Simulation summary

crystal; symmetry; system; observed; functional; remark; result
Hf2PtS6; P-3m1; I substituting for S (site 3 of 3), 1 in 24; -; PBEsol; doubtful: it includes the strain energy of another functional's geometry; substitution energy 0.92 eV
Lu-Ni-Ga compound Lu₄NiGa₁₂; No. 229; -; -; r²SCAN; doubtful; density of states within about 0.4 eV of the Fermi level 0.208 states/eV per atom
ruthenium germanide (Ru₃Ge₇); No. 229; V_Ru×, 40-site supercell; -; LDA; -; density of states within about 0.4 eV of the Fermi level 0.325 states/eV per atom
B19 VPt; No. 51; -; VPt (P4/mmm): volume = 14.08 Å³/atom (diffraction); PBEsol; -; volume 13.8 Å³ per atom
MnB2TiO6; R-3; -; -; r²SCAN; -; formation energy -2.70 eV per atom
NpPd2Ge2; I4/mmm; (100) surface, 8.2 Å film; -; PBEsol; -; "mean distance to the nearest neighbour 2.568 Å; distance between the film's outermost nuclei 6.510 Å; shortest distance between two atoms 2.433 Å"
zirconium pyrovanadate; No. 205; -; optical gap = 2.05 eV (ceramic, 298 K, UV-vis absorption); r²SCAN+rVV10; -; "computed widest gap near the Fermi level 2.991 eV; computed gap between filled and empty levels 2.991 eV"
YAlSn2; P4/mmm; neutral Sn vacancy, 32-atom cell, from the pure elements; -; OFR2; doubtful: it includes the strain energy of another functional's geometry; formation energy 0.72 eV